First-principles data

We ran r2SCAN meta-GGA on a neutral cadmium-on-zinc antisite (CdZn) in CdZn<sub>2</sub>STe<sub>2</sub> (space group I-4m2, no. 119) (30-atom cell) and found that its theoretical largest E<sub>g</sub> near the Fermi energy is 1.279 eV and its theoretical energy gap between occupied and unoccupied states is 1.279 eV.

When K2H2VOF5 (space group C2/c) is calculated with r²SCAN+D3(BJ) (remark: doubtful), the theoretical largest E<sub>g</sub> near the Fermi energy is 3.615 eV.

We ran DFT-LDA on a selenium substitutional on bismuth (SeBi) (site 3 of 4) in MgBi<sub>4</sub>O<sub>8</sub> (space group P1, no. 1) (1 in 8) and found that its theoretical largest E<sub>g</sub> near the Fermi energy is 1.213 eV and its theoretical energy gap between occupied and unoccupied states is 0.000 eV.

We ran revPBE0 on a neutral magnesium-on-zinc antisite (MgZn) (site 1 of 4) in MgHgZn<sub>4</sub>S<sub>6</sub> (space group P3m1, no. 156) (36-atom cell) and found that its theoretical largest E<sub>g</sub> near the Fermi energy is 2.907 eV and its theoretical energy gap between occupied and unoccupied states is 2.907 eV.

We ran BLYP on CaTiN2 (space group Pmmn) and found that its theoretical largest E<sub>g</sub> near the Fermi energy is 0.771 eV and its theoretical energy gap between occupied and unoccupied states is 0.771 eV.

When Cs2PdH2 (space group Pnnm) is calculated with DFT (PBEsol), the theoretical largest E<sub>g</sub> near the Fermi energy is 1.817 eV and the theoretical energy gap between occupied and unoccupied states is 1.817 eV.

When Al3NP2 (space group P-4m2) is calculated with r²SCAN+D4, the theoretical largest E<sub>g</sub> near the Fermi energy is 0.762 eV and the theoretical energy gap between occupied and unoccupied states is 0.762 eV.

We ran B3LYP on CdZn4SeTe4 (space group Cm) and found that its theoretical largest E<sub>g</sub> near the Fermi energy is 2.254 eV and its theoretical energy gap between occupied and unoccupied states is 2.254 eV.

When a neutral sulfur vacancy defect (VS) (site 2 of 8) in Cd<sub>3</sub>ZnS<sub>4</sub> (space group P3m1, no. 156) (48-atom cell) is calculated with r2SCAN meta-GGA, the theoretical largest E<sub>g</sub> near the Fermi energy is 1.815 eV and the theoretical energy gap between occupied and unoccupied states is 1.815 eV.

We ran HISS on neutral interstitial hydrogen (H<sub>i</sub>) in Fr<sub>2</sub>Na<sub>3</sub>Br<sub>5</sub> (space group C2/m, no. 12) (30-atom cell) and found that its theoretical largest E<sub>g</sub> near the Fermi energy is 4.134 eV, its theoretical energy gap between occupied and unoccupied states is 4.134 eV, its net spin magnetic moment per cell is 1 Bohr magnetons and its maximum site-projected spin moment is 0.778 Bohr magnetons.

We ran B1WC on stannite Cu<sub>2</sub>CdSnTe<sub>4</sub> (remark: doubtful) and found that its theoretical largest E<sub>g</sub> near the Fermi energy is 0.644 eV.

When an indium substitutional on cadmium (InCd) (site 1 of 2) in CdSbO<sub>3</sub> (space group R3, no. 146) (1 in 8) is calculated with DFT (PBEsol), the theoretical largest E<sub>g</sub> near the Fermi energy is 0.899 eV and the theoretical energy gap between occupied and unoccupied states is 0.000 eV.

We ran DD-r²SCANH on H<sub>2</sub>InAsO<sub>5</sub> (space group P-1, no. 2) and found that its theoretical largest E<sub>g</sub> near the Fermi energy is 6.318 eV and its theoretical energy gap between occupied and unoccupied states is 6.318 eV.

We ran HSEsol on a selenium substitutional on zinc (SeZn) in monoclinic ZnWO<sub>4</sub> (1 in 4) and found that its theoretical largest E<sub>g</sub> near the Fermi energy is 2.259 eV and its theoretical energy gap between occupied and unoccupied states is 2.259 eV.

As measured, undoped Lu2Si2O7 (C2/m) has an optical gap of 7.15 eV (10 K, exciton peak in synchrotron VUV luminescence excitation). We ran HSE06 hybrid DFT on a neutral O vacancy (site 3 of 4) in Lu2Si2O7 (space group P21/c) (44-atom cell) and found that its theoretical largest E<sub>g</sub> near the Fermi energy is 4.286 eV and its theoretical energy gap between occupied and unoccupied states is 4.286 eV.

We ran HSE06+D3(BJ) on O substituting for F in PtS4F (space group P-1) (1 in 4) (remark: doubtful: a missing or small moment may come from starting with too little spin, or none) and found that its theoretical largest E<sub>g</sub> near the Fermi energy is 0.719 eV, its theoretical energy gap between occupied and unoccupied states is 0.000 eV, its net spin magnetic moment per cell is 0.000 Bohr magnetons and its maximum site-projected spin moment is 0.000 Bohr magnetons.

When a neutral yttrium-on-indium antisite (YIn) (site 1 of 3) in YSc<sub>2</sub>In<sub>3</sub>N<sub>6</sub> (space group Pmm2, no. 25) (24-atom cell) is calculated with N12, the theoretical largest E<sub>g</sub> near the Fermi energy is 1.166 eV and the theoretical energy gap between occupied and unoccupied states is 1.166 eV.

When neutral interstitial hydrogen (H<sub>i</sub>) in K<sub>2</sub>MgC<sub>2</sub>O<sub>6</sub> (space group R-3m, no. 166) (33-atom cell) is calculated with sX-LDA (remark: doubtful), the theoretical largest E<sub>g</sub> near the Fermi energy is 3.021 eV.

When a neutral antimony-on-phosphorus antisite (SbP) in Al<sub>3</sub>P<sub>2</sub>Sb (space group Imm2, no. 44) (54-atom cell) is calculated with DSH, the theoretical largest E<sub>g</sub> near the Fermi energy is 1.500 eV and the theoretical energy gap between occupied and unoccupied states is 1.500 eV.

In the lab, CaTiO3 (Pnma) shows a band gap of 3.49 eV. We ran r²SCAN+SOC on orthorhombic CaTiO<sub>3</sub> (space group Pnma, no. 62) and found that its theoretical largest E<sub>g</sub> near the Fermi energy is 2.812 eV and its theoretical energy gap between occupied and unoccupied states is 2.812 eV.

When a neutral selenium vacancy defect (VSe) (2-fold site) in PbSe<sub>3</sub> (space group Pnma, no. 62) (32-atom cell) is calculated with r2SCAN meta-GGA, the theoretical largest E<sub>g</sub> near the Fermi energy is 0.274 eV and the theoretical energy gap between occupied and unoccupied states is 0.000 eV.

When a scandium substitutional on calcium (ScCa) in scheelite CaWO<sub>4</sub> (1 in 8) is calculated with GAM, the theoretical largest E<sub>g</sub> near the Fermi energy is 3.634 eV and the theoretical energy gap between occupied and unoccupied states is 0.000 eV.

When a neutral Te vacancy (site 2 of 5) in Bi2Sb4Se4Te5 (space group P1) (30-atom cell) is calculated with B1WC, the theoretical largest E<sub>g</sub> near the Fermi energy is 0.471 eV and the theoretical energy gap between occupied and unoccupied states is 0.471 eV.

We ran HSE06@PBE on Sn substituting for Pb in PbCdSe2 (space group P63mc) (1 in 8) and found that its theoretical largest E<sub>g</sub> near the Fermi energy is 1.526 eV and its theoretical energy gap between occupied and unoccupied states is 1.526 eV.

We ran r²SCAN+D4 on a neutral magnesium interstitial (Mg<sub>i</sub>) in MgCd<sub>6</sub>Te<sub>7</sub> (space group Imm2, no. 44) (28-atom cell) and found that its theoretical largest E<sub>g</sub> near the Fermi energy is 0.655 eV and its theoretical energy gap between occupied and unoccupied states is 0.655 eV.

When CaMg<sub>2</sub>PAs (space group P3m1, no. 156) is calculated with HSE06 hybrid DFT, the theoretical largest E<sub>g</sub> near the Fermi energy is 2.028 eV and the theoretical energy gap between occupied and unoccupied states is 2.028 eV.

When a neutral zinc vacancy defect (VZn) (site 3 of 3) in MgHg<sub>2</sub>Zn<sub>3</sub>Te<sub>6</sub> (space group P3m1, no. 156) (48-atom cell) is calculated with r2SCAN meta-GGA, the theoretical largest E<sub>g</sub> near the Fermi energy is 0.783 eV and the theoretical energy gap between occupied and unoccupied states is 0.000 eV.

Experiment gives undoped SiC (6H, P63mc) a band gap of 3.0 eV (298 K). We ran GFN1-xTB (tight binding) on a chlorine substitutional on carbon (ClC) (site 1 of 3) in 6H-SiC (1 in 24) (remark: doubtful: the cell, or its vacuum, may be too small for this result) and found that its theoretical largest E<sub>g</sub> near the Fermi energy is 0.396 eV.

Measurements on undoped CdSnO3 (Pnma) find a band gap of 3.0 eV (powder). We ran HSE06 hybrid DFT on a silver substitutional on cadmium (AgCd) in CdSnO<sub>3</sub> (space group R32, no. 155) (1 in 6) and found that its theoretical largest E<sub>g</sub> near the Fermi energy is 0.740 eV, its theoretical energy gap between occupied and unoccupied states is 0.000 eV, its net spin magnetic moment per cell is 1.002 Bohr magnetons and its maximum site-projected spin moment is 0.396 Bohr magnetons.

When a zirconium substitutional on aluminum (ZrAl) in WAlO<sub>4</sub> (space group C2/m, no. 12) (1 in 6) is calculated with HSE06 hybrid DFT (remark: doubtful: the cell's symmetry or starting geometry may have kept it from a lower structure), the theoretical largest E<sub>g</sub> near the Fermi energy is 0.717 eV, the theoretical energy gap between occupied and unoccupied states is 0.136 eV, the net spin magnetic moment per cell is 3 Bohr magnetons and the maximum site-projected spin moment is 0.539 Bohr magnetons.

When K<sub>2</sub>LiScCl<sub>6</sub> (space group I4/m, no. 87) is calculated with r2SCAN meta-GGA, the theoretical largest E<sub>g</sub> near the Fermi energy is 4.354 eV and the theoretical energy gap between occupied and unoccupied states is 4.354 eV.

When neutral interstitial hydrogen (H<sub>i</sub>) in FrYPo<sub>2</sub> (space group P6<sub>3</sub>/mmc, no. 194) (32-atom cell) is calculated with HSE06 hybrid DFT, the theoretical largest E<sub>g</sub> near the Fermi energy is 1.018 eV and the theoretical energy gap between occupied and unoccupied states is 0.000 eV.